When BiO2 (space group C2/c) (+3% uniaxial strain along [001]) is calculated with HSE06, the calculated smallest direct gap is 2.296 eV, the energy relative to the unstrained cell is 4.571 meV/atom and the uniaxial stress, positive in tension is 3.942 GPa. Experimentally, unstrained BiO2 (C2/c) has an optical gap of 2.0 eV (at an unstated temperature).